Lattice constant c, by material and method

Bi2O2Te (I4/mmm): calculated: GGA-PBEsol 12.62 Å; DFT-LDA 12.52 Å; r2SCAN meta-GGA 12.79 Å | expt.: 12.7 Å (tetragonal layered)
TiPd2Sn (I4/mmm): calculated: r2SCAN meta-GGA 7.124 Å; GGA-PBEsol 7.16 Å | expt.: 6.045 Å (polycrystal, low-temperature powder XRD)
rhombohedral BaCeO3 (R-3c): calculated: r2SCAN meta-GGA 15.11 Å | expt.: 15.3 Å (diffraction)
TmBi2O4I (P4/mmm): calculated: GGA-PBEsol 9.511 Å | expt.: 9.554 Å (diffraction)
SrAgBi (P63/mmc): calculated: r2SCAN meta-GGA 8.719 Å; GGA-PBE 8.781 Å | expt.: 8.48 Å (BeZrSi type)
Fe2S3O12 (R-3): calculated: GGA-PBEsol 22.38 Å | expt.: 22.166 Å; 22.17 Å (X-ray powder diffraction)
tetragonal Mo2B: calculated: r2SCAN meta-GGA 4.755 Å; DFT-LDA 4.699 Å | expt.: 4.735 Å (tetragonal); 4.75 Å (C16); 4.739 Å (C16); 4.74 Å (CuAl2 type (C16))
LuFe4Ge2 (P42/mnm): calculated: GGA-PBEsol 3.755 Å | expt.: 3.866 Å (polycrystal, 60 K, neutron powder diffraction); 3.854 Å (ZrFe4Si2 type)